First-principles data

We ran r2SCAN on C₃Sc₂V₂ in C2/m and found that its volume is 12.3 Å³/atom.
When Al₂Co₃O₁₂Si₃ in Ia-3d is calculated with the RPA on the spins' coupling (on r2SCAN+U's orbitals) (remark: too small to rank the orders), the RPA ferromagnetic stabilization energy is -1 meV per magnetic atom.
We ran GW (G0W0 from HSE06) on AlO₉Ta₃ in P-6c2 and found that its calculated E_gap is 7.17 eV.
When Li₅PS in P4/mmm is calculated with AFQMC on cohesion (with the RPA's size correction), the E_coh (AFQMC) is 3.18 eV atom⁻¹ and the relative correlation contribution to the cohesive energy is 36 %.
When Bi₂MnTi₄ in I4/mcm is calculated with r2SCAN, the calculated E_gap is 0.00 eV. In experiments on it, the band gap is 0 eV (a metal, no gap).
We ran r2SCAN on La₅Sn₃ in P6₃/mcm and found that its density is 6.27 g/cm^3, its energy above the lowest-energy combination of other phases is -10 meV/atom, its cohesive energy per atom is 4.51 eV atom⁻¹ and its DOS at the Fermi level is 0.57 per eV per atom.
When sodalite-type Al₆Ca₄O₁₂Te is calculated with HSE06, the calculated minimum vertical gap between the valence and conduction bands is 4.19 eV and the calculated energy gap including spin-orbit interaction is 3.98 eV.
When ZrTaTe4 in P-3m1 is calculated with r2SCAN+rVV10, the compression modulus is 31 GPa.